First-principles data

Crystal  Space group  Method  Result  observed
B3O4F  Fdd2  DFT-r2SCAN  volume 13.7 Å³ per atom  -
monoclinic As4 K2 Mn3 Sn1  Cm, monoclinic  r²SCAN+rVV10  formation energy -0.52 eV per atom  -
tetragonal Ca1 Hf1 Pt2 Sb2  P-4m2, tetragonal  DFT-HSE06  theoretical least direct gap 1.08 eV  -
triclinic CuWO4  P-1  r²SCAN+rVV10  largest atomic moment 0.68 μB; magnetisation 0.00 T  ordered moment 0.67 μB (for Cu)
trigonal Hg3 O5 Te1  P3m1, trigonal  r²SCAN+rVV10  net magnetic moment 0.00 μB per atom  -
tetragonal C4 Gd1 Mo4  I4/m, tetragonal  DFT-r2SCAN  density 8.53 g/cm³; energy above competing phases -21 meV/atom; cohesive energy 6.59 eV/atom; states at Fermi level 0.51 per eV per atom  -
orthorhombic Co3 Pt1  Pmmn, orthorhombic  DFT-r2SCAN  net magnetic moment 1.51 μB per atom  -
tetragonal Nd1 S1 Sn1 Y1  I4₁md, tetragonal  r²SCAN+rVV10  volume 27.0 Å³ per atom  -
orthorhombic Br5 Sr1 Tl3  P2₁2₁2₁, orthorhombic  DFT-HSE06  theoretical least direct gap 4.07 eV  -
FeOCl-type HfNBr  -  DFT-HSE06  theoretical least direct gap 3.24 eV; density 6.45 g/cm³; energy above competing phases -156 meV/atom  -
CdZnMnTe3  Imm2  DFT-r2SCAN  volume 31.6 Å³ per atom  -
rhombohedral Ni2 O8 Pt3  R-3m, rhombohedral  DFT-r2SCAN  shear modulus 55 GPa; Young's modulus 140 GPa  -